First-principles data

| Crystal | Space group | System | Functional | Remark | Result | measured |
|---|---|---|---|---|---|---|
| hexagonal HfScN$_2$ | P6$_3$/mmc, #194 | - | PBEsol | without LO-TO splitting | highest phonon wavenumber at q = 0 (without LO–TO splitting) 622 cm⁻¹ | - |
| Sn2As2Te5 | P-3m1 | - | mTASK | doubtful: the gap is so narrow that the bands may be inverted | harmonic mean of the directional hole effective masses 0.074 mₑ | - |
| Ta2Co | I4/mcm | -1% biaxial strain in the (110) plane | r2SCAN | - | strain energy per atom 3.032 meV/atom; mean in-plane stress (negative in compression) -3.245 GPa | - |
| CuIn2AsS2 | I-4m2 | - | PET-OMAD-S (machine-learned potential) | - | frequency of the lowest Γ-point optical mode (negative values denote imaginary frequencies) 40.18 cm⁻¹; average lattice thermal conductivity at 300 K 6.841 W m⁻¹ K⁻¹; 300 K lattice thermal conductivity (LTC) transverse to the c axis 8.015 W m⁻¹ K⁻¹; lattice thermal conductivity κ$_L$ along c at 300 K 4.495 W m⁻¹ K⁻¹; average lattice thermal conductivity of the isotopically pure crystal at 300 K 6.860 W m⁻¹ K⁻¹ | - |
| rhombohedral AuSr$_2$O$_2$Br | R$\bar{3}$m, #166 | - | BLYP | - | bulk modulus K 43 GPa | - |
| trigonal ordered Hf$_{0.2}$Zr$_{0.8}$S$_{0.6}$Se$_{1.4}$ | P3m1, #156 | - | HSE06+D3(BJ) | - | calculated band gap E$_g$ 1.0 eV | - |
| orthorhombic ordered CdSe$_{0.25}$Te$_{0.75}$ | Pmm2, #25 | - | HSE06 | - | volume 34 Å³ per atom | - |
| Sc2S3 | C2/c | - | evGW@r²SCAN | - | calculated band gap E$_g$ 3.0 eV | Sc2S3 (Fddd): band gap 2.8 eV |
| tetragonal ordered In$_{0.5}$Ga$_{0.125}$Al$_{0.375}$Sb | I$\bar{4}$m2, #119 | - | r2SCAN | - | electron band mass 0.05 mₑ | - |
| tetragonal InHg$_2$CuSe$_4$ | I$\bar{4}$2m, #121 | - | PBEsol | - | calculated band gap E$_g$ 0.0 eV | - |
| monoclinic lithium iron(III) oxide (LiFeO$_2$) | C2/m, #12 | - | r2SCAN | - | net magnetic moment μ 1.2 μB/atom | - |
| monoclinic ordered Cd$_{0.5}$Mg$_{0.25}$Zn$_{0.25}$S$_{0.5}$Se$_{0.5}$ | Pm, #6 | - | PET-OMAD-S (machine-learned potential) | - | volume 24 Å³ per atom | - |
| In4SiO8 | C2/m | - | MACE-MPA-0 (machine-learned potential) | - | E$_f$ -1.8 eV per atom | - |
| 2H-silver | - | +6.75% shear strain between [0001] and [11-20] | r²SCAN+SOC | - | density of states N(E) averaged over approximately E$_F$ ± 0.2 eV 0.266 states/eV per atom; ⟨v$_F$⟩ 13.93 10⁵ m/s; strain energy per atom 5.734 meV/atom; τ$_{shear}$ 1.570 GPa | - |
| trigonal TaHf$_2$Se$_4$Te$_2$ | P3m1, #156 | - | r²SCAN+rVV10 | - | E$_f$ -1.1 eV per atom | - |
| tetragonal Pd$_4$Se | P$\bar{4}$2$_1$c, #114 | -2% biaxial strain in the (001) plane | r²SCAN+SOC | - | volume 16 Å³ per atom | - |
| BaIrPdO6 | P312 | -2.4% biaxial strain in the (0001) plane | PBEsol | - | spin polarization near the Fermi level 12.82 %; largest atomic spin magnetic moment 1.060 μ_B; strain energy per atom 9.716 meV/atom; mean in-plane stress (negative in compression) -4.579 GPa | - |
| cubic CuSb | Fm$\bar{3}$m, #225 | - | SCAN+rVV10 | - | density of states N(E) averaged over approximately E$_F$ ± 0.2 eV 0.434 states/eV per atom; ⟨v$_F$⟩ 12.77 10⁵ m/s | - |
| tetragonal AuIrSc$_4$ | P4/mmm, #123 | on the lattice of Ti4IrAu | PBEsol+SOC | doubtful: a missing or small moment may come from starting with too little spin, or none | net magnetic moment μ 0.0 μB/atom | - |
| rhombohedral Pb$_3$SnSe$_3$Te | R3m, #160 | - | PBEsol | - | calculated band gap E$_g$ 0.6 eV | - |
| tetragonal Al$_2$Cu$_2$Pd$_2$TiNb | P$\bar{4}$m2, #115 | - | HSE06 | doubtful: it includes the strain energy of another functional's geometry | E$_f$ -0.5 eV per atom | - |
| cubic AgLa$_5$S$_8$ | F$\bar{4}$3m, #216 | - | PBEsol | without LO-TO splitting | highest phonon wavenumber at q = 0 (without LO–TO splitting) 314 cm⁻¹ | - |
| rhombohedral NaGeP | R3m, #160 | - | SevenNet-l3i5+D3(BJ) (machine-learned potential) | - | elastic constant C$_{44}$ 18.84 GPa; Poisson's ratio ν$_H$ in the Hill approximation 0.281; polycrystalline longitudinal sound velocity 4.856 km s⁻¹; polycrystalline shear wave velocity 2.682 km s⁻¹; Θ$_D$ (elastic) 324.1 K | - |
| theta-MnN | I4/mmm | -1.5% uniaxial strain along [110] | PBEsol | - | calculated band gap E$_g$ 0.0 eV | - |
| Au5InP | P4/mmm | - | PET-OMat-S (machine-learned potential) | - | volume 19 Å³ per atom | - |
| tetragonal Ru$_3$Nb$_2$Ca | P4/mmm, #123 | - | r2SCAN | - | calculated band gap E$_g$ 0.0 eV | - |
| HfMoSi2C4 | P3m1 | -2% biaxial strain in the (0001) plane | SOGGA11 | - | calculated band gap E$_g$ 0.0 eV | - |
| Li2O | Pnma | - | PBEsol | without LO-TO splitting | highest phonon wavenumber at q = 0 (without LO–TO splitting) 670 cm⁻¹ | Li2O (antifluorite, Fm-3m): highest zone-centre phonon 520 cm⁻¹ (powder, Raman spectroscopy) |
| rhombohedral Ga$_2$SrH$_6$ | R3m, #160 | on the lattice of RaGa2H6 | HSE06+D3(BJ) | - | calculated band gap E$_g$ 2.7 eV | - |
| tetragonal AlZnY$_2$ | P4/mmm, #123 | - | WC | - | density of states N(E) averaged over approximately E$_F$ ± 0.2 eV 0.610 states/eV per atom; ⟨v$_F$⟩ 3.527 10⁵ m/s | - |
| trigonal Sn$_2$ZrS$_5$Se | P3m1, #156 | -1.6% biaxial strain in the (0001) plane | HSE06+D3(BJ) | - | calculated E$_g$^dir 1.670 eV; strain energy per atom 6.223 meV/atom; mean in-plane stress (negative in compression) -2.913 GPa | - |
| tetragonal CuLa$_2$CaSr | P4/mmm, #123 | - | MACE-MPA-0 (machine-learned potential) | - | volume 38 Å³ per atom | - |